{"compound": "CrMnAl", "space_group": "#107", "method": "TM", "DOS within ~0.2 eV of EF [states/eV per atom]": 0.520, "⟨vF⟩ [10⁵ m/s]": 3.214}
{"compound": "Ag₂MgSiTe₄", "space_group": "#121", "method": "PBEsol", "theoretical min. direct gap [eV]": 0.560}
{"compound": "Rb₃Al₂GaBi₃H₃", "space_group": "#146", "method": "PBEsol", "me* [m₀]": 0.03}
{"compound": "K2Ag2TiSe4", "space_group": "C222", "method": "HSE06", "theoretical min. direct gap [eV]": 2.362, "hole eff. mass (directional harmonic avg.) [m₀]": 0.659}
{"compound": "ScMgAl", "space_group": "#74", "method": "r2SCAN", "atomic volume [Å^3/atom]": 20.3}
{"compound": "LiSi₂As₃", "space_group": "#44", "method": "r2SCAN", "theoretical min. direct gap [eV]": 0.362}
{"compound": "RhAs", "space_group": "#62", "method": "r2SCAN", "formation energy per atom [eV per atom]": -0.53}
{"compound": "Ba₂InO₃Br", "space_group": "#129", "system": "+1% (001) biaxial strain", "method": "r2SCAN", "ε(0)": 22.8}
{"compound": "NiAg₂In₄", "space_group": "#166", "method": "MS1", "DOS within ~0.2 eV of EF [states/eV per atom]": 0.419}
{"compound": "InAl₂P₂Sb", "space_group": "#156", "system": "+1.2% (0001) biaxial strain", "method": "r2SCAN", "lattice strain Δd/d0 of the (0001) planes [%]": -0.582}
{"compound": "MoFe₂ScN", "space_group": "#123", "method": "PBEsol", "magnetic moment per atom [μB/atom]": 0.00}
{"compound": "TiPd2", "space_group": "I4/mmm", "method": "PET-OMAD-S (machine-learned potential)", "remark": "without LO-TO splitting", "highest optical phonon frequency at Γ [cm⁻¹]": 211}
{"compound": "Ac₂O₃", "space_group": "#164", "system": "under 4 GPa pressure", "method": "PBEsol+SOC", "atomic volume [Å^3/atom]": 17.1, "measured": "Ac2O3 (P-3m1) at ambient pressure: volume = 18.16 Å³/atom (diffraction)"}
{"compound": "TiIrRhCd", "space_group": "F-43m", "method": "r2SCAN", "DOS within ~0.2 eV of EF [states/eV per atom]": 0.216, "⟨vF⟩ [10⁵ m/s]": 4.028}
{"compound": "Ca2Cu2PAs", "space_group": "P-6m2", "method": "HSE06", "theoretical E_gap [eV]": 0.59}
{"compound": "LaAg₄Si₂", "space_group": "#139", "method": "r²SCAN+D3(BJ)-ATM+SOC", "theoretical E_gap [eV]": 0.00}
{"compound": "Zr3Sc2Zn", "space_group": "P4/mmm", "method": "HSE06", "C33 [GPa]": 106.5, "C44 [GPa]": 51.82, "Poisson's ratio (Voigt–Reuss–Hill average)": 0.303, "longitudinal sound speed in the polycrystalline material [km/s]": 4.926, "polycrystalline shear wave velocity [km/s]": 2.616, "elastic Debye temperature θD [K]": 309.8}
{"compound": "InHBr", "space_group": "#71", "method": "WC", "atomic volume [Å^3/atom]": 26.4}
{"compound": "MgZnO₂", "space_group": "#123", "system": "uniaxial [110] strain of +3%", "method": "PBEsol", "frequency of the lowest Γ-point optical mode (negative values denote imaginary frequencies) [cm⁻¹]": 145.1, "κl,avg (300 K) [W/(m K)]": 12.64, "300 K lattice thermal conductivity (LTC) transverse to the c axis [W/(m K)]": 12.86, "average κL at 300 K (isotopically pure) [W/(m K)]": 12.89}
{"compound": "SrMg₂H₆", "space_group": "#123", "system": "under 12 GPa pressure", "method": "optB86b-vdW", "remark": "without LO-TO splitting", "highest optical phonon frequency at Γ [cm⁻¹]": 2241}
{"compound": "LaYPt₂", "space_group": "#38", "system": "+0.8% (001) biaxial strain", "method": "HISS", "atomic volume [Å^3/atom]": 24.0}
{"compound": "Li₂SiS₃", "space_group": "#36", "system": "under 4 GPa pressure", "method": "r2SCAN", "lattice parameter a [Å]": 11.29, "unit-cell parameter b [Å]": 6.553, "cell length c [Å]": 5.837, "crystallographic density Dx [g/cm^3]": 2.125, "avg. NN distance rNN [Å]": 2.169, "shortest bond length from Li to its first coordination sphere [Å]": 2.337, "measured": "Li2SiS3 (Cmc21): a = 11.664, b = 6.735, c = 5.926 Å (300 K, powder X-ray diffraction, on the paper's own axes); Li2SiS3 (equilibrium orthorhombic, Cmc21) at ambient pressure: density = 1.97 g/cm³ (calculated from lattice parameters)"}
{"compound": "Sc₂PdAg", "space_group": "#225", "method": "PET-OMAD-S (machine-learned potential)", "longitudinal sound speed in the polycrystalline material [km/s]": 4.617, "polycrystalline shear wave velocity [km/s]": 2.243, "elastic Debye temperature θD [K]": 284.9}
{"compound": "In₇PAs₆", "space_group": "#160", "method": "SevenNet-0+D3(BJ) (machine-learned potential)", "frequency of the lowest Γ-point optical mode (negative values denote imaginary frequencies) [cm⁻¹]": 22.64}
{"compound": "GeSi₆C", "space_group": "#160", "system": "uniaxial [1-100] strain of +0.8%", "method": "GFN1-xTB (tight binding)", "DOS within ~0.2 eV of EF [states/eV per atom]": 0.096, "energy difference ΔE with respect to the unstrained lattice [meV/atom]": 0.319, "uniaxial tensile stress (negative in compression) [GPa]": 0.628}
{"compound": "Ag₂CuAsS₄", "space_group": "#82", "method": "MACE-MPA-0 (machine-learned potential)", "formation energy per atom [eV per atom]": -0.13}
{"compound": "CsZnTlF₄", "space_group": "#107", "system": "uniaxial [001] strain of +3%", "method": "SevenNet-0 (machine-learned potential)", "atomic volume [Å^3/atom]": 19.7}
{"compound": "L10 NiFe", "method": "HSE06", "remark": "doubtful: it relaxed to a cell whose proportions differ from the given one's by over 8%; without LO-TO splitting", "highest optical phonon frequency at Γ [cm⁻¹]": 256}
{"compound": "Hf₂PtS₄Se₂", "space_group": "#156", "method": "r²SCAN+D3(BJ)", "frequency of the lowest Γ-point optical mode (negative values denote imaginary frequencies) [cm⁻¹]": 19.76}
{"compound": "Cd₃ZnSTe₃", "space_group": "#156", "method": "HSE06", "me* [m₀]": 0.13}
{"compound": "T′-La₂CuO₄", "system": "-1% (001) biaxial strain", "method": "r2SCAN", "lattice strain Δd/d0 of the (001) planes [%]": 0.669}
{"compound": "Mg₂AlNbO₆", "space_group": "#146", "method": "r2SCAN", "frequency of the lowest Γ-point optical mode (negative values denote imaginary frequencies) [cm⁻¹]": 216.4, "average ε∞": 3.923, "directionally averaged long-wavelength refractive index": 1.981, "signed birefringence (nε − nω)": -0.012}